Calculated properties

formula & space group & case & theory & remark & result & experiment \\
\hline
dissociation of Si$_2$H$_6$* into SiH$_3$SiH$_2$* and H* on the Si-terminated NbSi$_2$(10$\bar{1}$2) surface precovered with 13.7 Si atoms/nm² & - & 1.53 nm² cell & RPBE//rev-vdW-DF2 & the layer has a lower arrangement that the search missed; it binds differently on the clean surface & ΔE$_a$,app (covered − clean), with gas-phase reference states 1.16 eV & - \\
Al(C$_2$H$_5$)$_3$* dissociation to Al(C$_2$H$_5$)$_2$* and C$_2$H$_5$* on Al–Rh-terminated RhAl(110) with an adlayer of 15.8 Al atoms nm⁻² & - & 1.01 nm² cell & optB88-vdW//rev-vdW-DF2 & the same calculation in rev-vdW-DF2 missed its lab check on clean surfaces' barriers; the surface itself rearranges; the top lies below the separated reactants or products & forward activation barrier from the adsorbed reactant -0.01 eV; apparent activation barrier, referenced to the gas-phase reactant -1.48 eV; ΔE$_a$,app (covered − clean), with gas-phase reference states -0.06 eV & - \\
InGaZnO$_4$:W (R3m) at a doping concentration of 7.7×10²⁰ cm⁻³ (6.25% of Ga replaced) & - & crystal with Ga and Zn in separate layers, periodic array of neutral dopants, at the undoped r2SCAN lattice, site symmetry 3m, no spin-orbit coupling & DFT (r2SCAN) & the same calculation in HSE06 missed its lab check; another form is close in energy, and other methods may prefer it & optical effective mass along the c axis (undoped host, rigid bands, same electron concentration) 0.395 m_e; conductivity effective mass perpendicular to c (pristine host, rigid-band model, same electron density) 0.389 m_e & - \\
hydroxylated monoclinic HfO2(-111), with 2.3 terminal OH and 2.3 bridging OH per nm² & - & band of the rock of CH3 bonded to S (2 modes per cell) at the reacting site after the step OH* + MeSO3H → O3SMe* + H2O, 1.3 nm² cell & r2SCAN+rVV10 & not checked against measurements; the product may have lower forms & out-of-plane IR intensity per cell 9.1 km/mol & - \\
(2×1)-reconstructed Si(100) surface with each dimer atom capped by one H & - & C atom (in C8H18N2Ni; bonded to 3 H and C; C-C 1.52 Å; one of 4 alike) of the adsorbed product of the step Si-H* + Ni(iPr-amd)2 → Si-Ni(iPr-amd)* + HiPr-amd (iPr-amd = N,N'-diisopropylacetamidinato), coverage 0.85 per nm² & PBEsol ΔSCF on r2SCAN+rVV10 geometries & not checked against measurements; the product may have lower forms & ΔE$_B$(C 1s) relative to C bound to 4 H in CH$_4$(g) -1.31 eV & - \\
2H-MoS$_2$:Ti (P63/mmc, [Ti] = 7.7×10²⁰ cm⁻³, 4.17% of Mo sites) & - & bulk layered crystal, periodic array of neutral dopants, at the undoped r2SCAN+rVV10 lattice, no spin-orbit coupling & HSE06 on r2SCAN+rVV10 geometries & not checked against measurements & doping-induced shift of the lowest level of the split conduction band edge 0.007 eV; spectral weight of the lowest level of the split conduction band edge 33 %; change in energy on doping of the second-lowest level arising from the conduction band edge splitting 0.062 eV; spectral weight (split conduction band edge, 2nd-lowest level) 48 %; change in energy on doping of the third-lowest component of the split conduction band edge 0.131 eV; third-lowest split CB-edge level spectral weight 14 % & - \\
magnesium oxide & - & nearest-neighbor N$_\text{O}$–B$_\text{Mg}$ pair, charge +1, spin 1/2, about Cs symmetry, nucleus: Mg with 5 O at 1.99 to 2.18 Å, 1 N at 2.23 Å and 1 B at 2.46 Å, 2.23 Å from the atom with the most spin, mean of 2 alike & PBEsol on HSE06 geometries & this charge is never the stable one; the isotropic part lacks core polarization & isotropic hyperfine constant a(²⁵Mg) 0.70 MHz; axial component b of the ²⁵Mg hyperfine tensor (A$_∥$ = A$_{iso}$ + 2b) -0.59 MHz & - \\
MnP-type RhSi(011) slab in which one Rh atom 0.5 Å below the Si-terminated surface is replaced by H & - & axes b < a < c, H sits at the side of the vacancy, whose formation is included & BEEF-vdW on rescaled rev-vdW-DF2 geometries & the same calculation in rev-vdW-DF2 missed its lab check on pure metals; metastable, as the impurity lies lower away from the site & defect formation energy of substitutional H at Rh site, referenced to gaseous ½ H$_2$ and elemental solid Rh 2.22 eV; segregation energy relative to the equivalent site 3.3 Å below the surface (negative if this site is favored) -0.81 eV & - \\
HCl/GaAs(110) (6.7 molecules nm⁻² adsorbed on the clean surface) & - & removal of one surface atom as GaCl3(g), 1.35 nm² cell & HSE06//r2SCAN+rVV10 & not checked against measurements; a rebuilt layer, which a real surface needn't reach; an upper bound & energy required for removal at the least strongly held site found, any ligands being taken from the surface 2.02 eV & - \\
HfZrO4 & Cmmm & Pd on Zr's site & DD-RSH-CAM & - & Pd–O nearest-neighbour bond length for charge 0 2.01 Å; Pd off-site displacement, q = 0 0.00 Å; Pd–O nearest-neighbour bond length for charge -1 2.02 Å; Pd off-site displacement, q = -1 0.00 Å; Pd–O nearest-neighbour bond length for charge -2 2.20 Å; Pd off-site displacement, q = -2 0.00 Å & - \\
4H-silicon carbide & P6$_3$mc & nearest-neighbor Si$_\text{C}$–Al$_\text{Si}$ pair, on the quasi-cubic site of C and the quasi-cubic site of Si, net spin 0 μB at charge +1 and 1 μB at charge 0 & hybrid DFT (HSE06) & - & trap level E$_t$ − E$_v$ (+1/0) 0.72 eV; trap depth E$_c$ − E$_t$ (+1/0) 2.42 eV & - \\
N on O's site near the interface of amorphous Al2O3 on amorphous In3GaZn2O8 & - & 0.2 Å into the amorphous Al2O3 from interface 1, at a site bonded to 3 Al & TASK & one site in one model; a metastable level in HSE06; the same calculation in HSE06 missed its lab check & (+1/0) charge transition level above the VBM of amorphous In$_3$GaZn$_2$O$_8$ 0.66 eV; (0/-1) charge transition level above the VBM of amorphous In$_3$GaZn$_2$O$_8$ 0.40 eV & - \\
rhombohedral Bi2Se3 & R-3m & Sn on Se's site, on the 6c site with 3 Bi neighbours at a mean 2.85 Å & r2SCAN+rVV10 & this charge state isn't settled & Bader charge of the Sn atom in charge state +4 0.87 e; Bader charge of the Sn atom in charge state +3 0.79 e; Bader charge of the Sn atom in charge state 0 0.33 e; Bader charge of the Sn atom in charge state -1 0.22 e & - \\
rhombohedral perovskite lanthanum aluminate & - & Sb$_\text{Al}$ defect, net spin 0 μB at charge +2 and 1 μB at charge +1 & DD-r2SCAN + one-dimensional multiphonon theory with HSE06 coupling & one charge is never the lowest (negative U); from an extrapolated curve; other routes probably dominate; such values missed their lab check badly, and real capture can be far faster & electron capture cross section by direct multiphonon emission at 300 K for the defect in charge state +2 5.8e-20 cm² & - \\
gaseous SiMe2(NH2) & - & name: amidodimethylsilicon & binary-encounter-Bethe (BEB) theory on G0W0 levels//ωB97X-D3(BJ) & not checked against measurements & 8 eV total electron ionisation (EI) cross-section 0.168 Å²; 10 eV total electron ionisation (EI) cross-section 0.529 Å²; 12 eV total electron ionisation (EI) cross-section 1.09 Å²; 15 eV total electron ionisation (EI) cross-section 2.46 Å²; 20 eV total electron ionisation (EI) cross-section 5.48 Å²; 30 eV total electron ionisation (EI) cross-section 9.60 Å² & - \\
tungsten disilicide & I4/mmm & vacancy-mediated Os diffusion, on W's site, paired with a vacancy of W & optB86b-vdW on r2SCAN geometries & not checked against measurements; may not be converged with the cell's size & solute–vacancy binding enthalpy at 0 K (positive when the pair is bound) 0.26 eV & - \\
adsorbate-free AlN(10$\bar{1}$0) & - & gain peak (mostly the antisymmetric C-H stretch of CH3 bonded to N; the highest in wavenumber of 4 such) in the infrared difference spectrum (after less before, reacting groups only, field normal to the surface, 20 cm-1 line width) of the step Hf(NMe2)4 → Hf(NMe2)3* + NMe2*, 0.9 nm² cell & r2SCAN+rVV10 & the product may have lower forms & harmonic vibrational wavenumber ν̃ 3059 1/cm & - \\
α-cristobalite SiO2(101) with 4.9 single silanols per nm² & - & reaction O-SbI2* + H2O → O-SbI(OH)* + HI (co-reactant's ligand exchange; following O-H* + SbI3 → O-SbI2* + HI; the grafted Sb is bonded to one O of the surface), 1.63 nm² cell & transition-state theory on r2SCAN+rVV10 & this method missed its lab check on barriers; a lower path may exist; the products lie above the transition state & log10 of the reaction rate per free site in s⁻¹ from the gas at 1 Torr and 100 °C -2.4; log10 of the reaction rate per free site in s⁻¹ from the gas at 1 Torr and 200 °C -1.7; log10 of the reaction rate per free site in s⁻¹ from the gas at 1 Torr and 300 °C -1.2; log10 of the reaction rate per free site in s⁻¹ from the gas at 1 Torr and 400 °C -0.8; log₁₀ of the first-order rate constant for reaction from the adsorbed state, in s⁻¹, at 100 °C -0.6; log₁₀ of the first-order rate constant for reaction from the adsorbed state, in s⁻¹, at 200 °C 2.0 & - \\
aqueous cleavage of the Si-N bond of Si(OSi(OH)3)(OH)2-NHSiH3 (a cluster model of nitride with silica on it) by H2PO4⁻ & - & 3 further explicit waters, etchant at 1 mol/L, associative path & ωB97M-V/SMD//B3LYP-D4 & this method missed its lab check; the change with temperature is unreliable; ωB97M-V's Si-N barriers are far below those from measured etch rates & largest free energy barrier at 80 °C measured from the reactants or any preceding minimum 51.6 kJ/mol; log10 k (Eyring, per bond, k in s⁻¹, 80 °C, 1 M etchant) 5.2; largest free energy barrier at 160 °C measured from the reactants or any preceding minimum 71.6 kJ/mol; log10 k (Eyring, per bond, k in s⁻¹, 160 °C, 1 M etchant) 4.3 & - \\
Si(OEt)4 adsorbed on bare β-Si3N4(0001) & - & coverage 0.67 per nm², intact & r2SCAN+rVV10 & partly dissociated, with a bond stretched by over 18%; the surface is metastable, as it has a lower form & surface distortion energy 1.19 eV; molecular deformation energy on adsorption 5.03 eV; E$_{int}$ between the deformed adsorbate and surface -11.69 eV; nonlocal correlation contribution to the adsorption energy (dispersion) -0.91 eV & - \\
rock-salt AlN co-doped with 12.5 at.% Be and 12.5 at.% Ge (cation basis) & - & stress-free, one quasi-random Al36Be6Ge6N48 cell & DFT (PBEsol) & not checked against measurements & unit-cell parameter a 4.045 Å & - \\
InP (F-43m) with Al on 6.25% of the In sites (1.2×10²¹ cm⁻³) & - & periodic array of neutral dopants, at the undoped r2SCAN+rVV10 lattice & DFT (r2SCAN) & not checked against measurements & average linear lattice expansion if the cell were free to relax -0.485 %; linear lattice strain per unit dopant concentration -3.95 Å3; theoretical energy gap change attributable purely to doping-induced lattice strain 0.085 eV & - \\
bond cleavage in adsorbed SiFI$_2$ yielding SiFI* + I* on the Mo/Si termination of tetragonal MoSi$_2$(110) & - & - & rev-vdW-DF2 & - & Si–I distance in the transition state, breaking bond 3.80 Å; imaginary frequency of the transition state (magnitude, rigid slab) 33 1/cm; net Bader charge of the adsorbate at the transition state -0.54 e; E$_{ZPE}$(TS) − E$_{ZPE}$(IS) 0.00 eV & - \\
SiO2 on Si(001) (model 3) & - & Si atom (bonded to 3 O at 1.63 to 1.64 Å and 1 Si at 2.32 Å; bonded to the added O; 0.3 Å into the Si from the interface) at a regular Si-Si bond with added O (charge 0; 1.5 Å into the Si from the interface) in a stack & PBEsol ΔSCF on HSE06 geometries & atoms' shifts narrowly missed their lab check; one small model of the interface; the frozen core made Si's shifts 12% too large in test molecules & Si 2p core-level shift relative to the mean binding energy inside defect-free Si 2.41 eV; Si 2p initial-state shift with respect to the average binding energy in the interior of the silicon without the defect 1.24 eV; final-state component of the Si 2p CLS (vs. defect-free Si interior average) 1.17 eV & - \\
pristine rhodium (111) substrate & - & surface Rh atom (bonded to 9 Rh, and to 2 C of the adsorbate; 0.2 Å above the adsorbate-free surface's top heavy atom) beside intact adsorbed CpH, coverage 1.01 per nm² & r2SCAN on r2SCAN+rVV10 geometries & - & Bader effective charge of rhodium in the ground state 0.06 e; Bader charge on core-ionised Rh, counting the hole's positive charge -0.06 e & - \\
iridium monosilicide & Pnma & MnP-type structure, axes b < a < c & RPBE & - & a-axis lattice constant 5.593 Å; b-axis lattice constant 3.288 Å; lattice parameter c 6.333 Å & a = 5.546 Å (powder, on the paper's own axes) \\
zinc-blende GaP & F-43m & Ta on Ga's site, charge 0, spin 1, about Td symmetry, nucleus: P with 3 Ga at 2.37 Å and 1 Ta at 2.42 Å, 2.42 Å from the atom with the most spin, mean of 4 alike & DD-PBE0 on HSE06 geometries & the isotropic part lacks core polarization & isotropic component of the phosphorus-31 hyperfine tensor -45.9 MHz; ³¹P anisotropic hyperfine coupling constant b (A∥ = a + 2b) -1.53 MHz & - \\
monoclinic zirconia & P2$_1$/c & N$_\text{O}$ defect, on the O site with 3 Zr neighbours at a mean 2.09 Å, net spin 0 μB at charge +5 and 1 μB at charge +4 & DFT (r2SCAN) & it has rearranged away from the named sites; this method missed its lab check & trap level E$_t$ − E$_v$ (+5/+4) 0.11 eV; trap depth E$_c$ − E$_t$ (+5/+4) 4.04 eV & - \\
a free-standing (001) film of 6 cation layers cut from monoclinic (P21/c) Hf0.5Zr0.5O2 & - & Hf and Zr in alternate planes, 2×1 cell, bare, doped with 2 Lu for Hf and 1 O vacancy per 53 Å² cell, dopants in the outermost cation layer at the face with the lower vacuum level before doping & one-shot HSE06 on r2SCAN+rVV10 orbitals and geometries & not checked against measurements; the k-mesh can miss a band edge; 4f levels left out & IE at the face with the higher vacuum level in the undoped film 8.53 eV; IP (face with the lower vacuum level prior to doping) 7.65 eV; EA, face with the higher undoped vacuum level 3.27 eV; χ at the face whose vacuum level was lower before doping 2.39 eV; theoretical E$_{gap}$ (counting any surface states) 5.26 eV & - \\
Si3H8 adsorbed on Ru/Si-terminated CsCl-type RuSi(110) precovered with 6.2 CO per nm² & - & 0.97 nm² cell & rev-vdW-DF2 & it may split as it lands & q$_{Bader}$(ads) 0.16 e; adsorbate-induced work function change -0.60 eV; top harmonic vibrational frequency of the adsorbed species 2189 1/cm & - \\
amorphous phase of In-Ga-Zn-O with 1:3:2 cation stoichiometry & - & Zn atom (bonded to 4 O; 3.67 Å from the defect) at interstitial H (charge +1; as a hydroxyl; nearest metals Zn at 2.5 Å, Zn at 2.5 Å, In at 2.6 Å, In at 2.7 Å and In at 2.8 Å) & LAK on r2SCAN geometries & such values missed their lab check; a learned potential made the glass & zinc-67 quadrupolar coupling C_Q 23.7 MHz & - \\
reaction HfCp2Cl2* → HfCpCl2* + (Cp)* on Hf/N-terminated HfN(100) & - & - & harmonic transition-state theory on r2SCAN+rVV10//rev-vdW-DF2 & the same calculation in rev-vdW-DF2 missed its lab check on barriers; DFT didn't follow the whole path & log10(k$_1$/s⁻¹), forward step, T = 200 °C 11.7; log10(k$_1$/s⁻¹), forward step, T = 300 °C 11.7; log10(k$_1$/s⁻¹), forward step, T = 400 °C 11.8; log10 of the reverse rate coefficient in s⁻¹ per surface site at 300 °C, for unit coverages of the reacting species -3.6; log10 of the reactive sticking coefficient at 300 °C 0.0 & - \\